Computed values

Calculations on ordered In0.5Ga0.5Se in P-6m2 with PBE+D3(BJ) yield a volume per atom of 26.9 Å³ per atom. Calculations on ordered Sc0.5In0.5N in P4/mmm (-0.5% uniaxial strain parallel to [110]) with DFT-PBEsol yield a volume per atom of 11.9 Å³ per atom. With DFT-PBEsol, we obtain for Pb2LaTaO6 in C2/m a volume per atom of 15.3 Å³ per atom. With PET-OMat-S (machine-learned potential), we obtain for Hf4CN2 in F222 a volume per atom of 13.6 Å³ per atom. Calculations on TlGaPAs in P3m1 (+1% uniaxial strain parallel to [0001]) with MACE-MPA-0 (machine-learned potential) yield a volume per atom of 25.9 Å³ per atom. With DFT-PBE, we obtain for Rb2PdC2 in P-3m1 (+1.5% biaxial strain in the (0001) plane) a volume per atom of 28.1 Å³ per atom. In experiments on unstrained Rb2PdC2 (P-3m1), the volume is 26.30 Å³/atom (diffraction). Calculations on ordered In0.25Ga0.75As in Cm with PBE+D3(BJ) yield a volume per atom of 24.8 Å³ per atom. With rigid-ion Morse (force field), we obtain for TiO2 in P3221 (under biaxial strain of +1.5% in the (0001) plane) a volume per atom of 19.4 Å³ per atom. Experiment gives unstrained TiO2 (P42/mnm) a volume of 10.38 Å³/atom (diffraction).